CaAgP (space group #189) was studied in DFT-r2SCAN, where its mass density equals 4.98 g/cm^3, its energy above the lowest-energy combination of other phases equals -21 meV per atom, its cohesive energy E$_{c}$ equals 3.66 eV atom⁻¹ and its electronic density of states at the Fermi level N(E$_{F}$) equals 0.00 per eV per atom.
In experiments on Bi2Te3 (R-3m), the volume is 33.95 Å³/atom (diffraction). Within DFT-r2SCAN, rhombohedral bismuth telluride is found to have a mean atomic volume of 37 Å³ per atom.